Computed values

dilithium metasilicate (Li2SiO3) (Cmc2_1)
functional: PBEsol
computed band gap Eg: 5.20 eV

ordered Sc0.4In0.4Ga0.2N(010) (Immm), 4.6 Å thick film
functional: r²SCAN+rVV10
surface energy γ: 1.22 J m⁻²

BaInRh2(10-10) (P6_3/mmc), 8.0 Å thick film
functional: r²SCAN+D3(BJ)-ATM
electronic DOS in a window of about ±0.2 eV centered on the Fermi energy: 0.820 states/eV per atom

Ta3CN2 (P-6m2), H substituting for N (site 1 of 2), 1 in 16
functional: r2SCAN
cell length a: 2.971 Å
cell parameter along the c axis: 17.31 Å
average of the 6 shortest interatomic distances from the doping site: 2.293 Å
volumetric strain based on volume per atom: 0.241 %

Mo4Ta3W2 (P-3m1), tantalum-site hafnium (14-fold site), 1 of 12 replaced
functional: r2SCAN
electronic DOS in a window of about ±0.4 eV centered on the Fermi energy: 0.512 states/eV per atom

Ba3Cl2Sn(001) (Immm), 13.7 Å thick film
functional: MS-B86bl
remark: doubtful: it includes the strain energy of another functional's geometry
surface energy γ: 0.10 J m⁻²

Br6CdV2 (C2/m)
functional: r²SCAN+D3(BJ)
mean nearest-neighbour (NN) distance of vanadium for a coordination number of 6: 2.647 Å

magnesium telluride (MgTe) (R3m), magnesium-site indium (site 1 of 3), 1 of 21 replaced
functional: HSE12
computed maximum bandgap in the neighbourhood of the Fermi energy: 1.935 eV
computed energy gap between occupied and unoccupied states: 0.659 eV
total magnetization of the cell: 1 Bohr magnetons
maximum spin magnetic moment on a single atom: 0.261 Bohr magnetons
experimental value: undoped MgTe (F-43m): band gap = 3.6 eV

AsBiK6 (P-6m2)
functional: PBEsol
Hill-averaged shear modulus GH: 5.94 GPa
Hill Young's modulus EH: 15.41 GPa
C11: 22.46 GPa
C12: 12.21 GPa
C13: 4.03 GPa
C33: 29.11 GPa

ordered In0.2Ga0.8N (Cm), neutral gallium vacancy (site 3 of 4), 30 atoms per supercell, pure elements as reference
functional: PBEsol
formation enthalpy: 7.46 eV

Na2Li2ZrO4 (C2/m), neutral Li interstitial, 27-atom cell, from the pure elements
functional: PBEsol
formation enthalpy: 1.44 eV

La4Mg3Y (P4/mmm), yttrium-site lutetium, 1 of 4 replaced
functional: r2SCAN
substitution energy: 0.06 eV

F12NiV2 (P-1), two-dimensional (2D) nanosheet, 1 ML
functional: rVV10
remark: doubtful
directionally averaged hole effective mass (harmonic mean): 8.022 m₀

ordered Sn0.5Si2.5Ge2C (P3m1), neutral germanium vacancy (site 2 of 4), 36 atoms per supercell, pure elements as reference
functional: r²SCAN+SOC
formation enthalpy: 2.83 eV

cobalt(II) pyrophosphate (Co2P2O7) (P2_1/c), (010) facet, 14.5 Å thick film
functional: MS-PBEl
remark: not the ground state
ionization potential (IP): 6.33 eV

Al2GaN3(100) (I-4m2), 6.3 Å thick film
functional: HSE06
average nearest-neighbour interatomic distance: 1.835 Å
slab thickness d between the centres of the outermost atoms: 4.705 Å
minimum nearest-neighbour distance: 1.778 Å

Cd2HfO6Sn (R3), tin-site indium, 1 of 4 replaced
functional: optPBE-vdW
remark: doubtful: it includes the strain energy of another functional's geometry
substitution energy: 2.22 eV

Ir5RhCo8 (C2)
functional: PBEsol
computed band gap Eg: 0.00 eV

gamma-N3Nb4 (I4/mmm), nitrogen-site fluorine (site 1 of 2), 1 of 15 replaced
functional: r²SCAN+SOC
electronic DOS in a window of about ±0.4 eV centered on the Fermi energy: 0.391 states/eV per atom

α-cristobalite silicon dioxide(001) (P4_12_12), 7.0 Å thick film
functional: r²SCAN-L
CBM depth below vacuum: 4.20 eV
experimental value: SiO2 (phase not stated): electron affinity = 0.9 eV

CaCu2Si(10-10) (R-3m), 4.7 Å thick film
functional: LDA
remark: doubtful: it includes the strain energy of another functional's geometry
surface energy γ: 1.33 J m⁻²

Cl8Na3Pb2 (P-1)
functional: MS1
computed band gap Eg: 0.00 eV

AlN6Sc4Y (P3m1), neutral yttrium antisite on the aluminum site, 48 atoms per supercell, pure elements as reference
functional: LDA
remark: doubtful: it includes the strain energy of another functional's geometry
formation enthalpy: -0.81 eV

BaS3Y2 (P-3m1), yttrium-site tantalum, 1 of 8 replaced
functional: HISS
electronic DOS in a window of about ±0.4 eV centered on the Fermi energy: 0.306 states/eV per atom